{"compound": "TiTe2", "space_group": "Cm", "method": "HISS", "remark": "doubtful", "theoretical energy gap [eV]": 0.25, "measured": "TiTe2 (P-3m1): band gap = 0 eV (metallic, no gap)"}
{"compound": "orthorhombic ordered Ga0.5Al0.5S", "space_group": "Pnma", "method": "DD-r²SCANH", "theoretical smallest valence-to-conduction band gap at the same k-point [eV]": 2.709}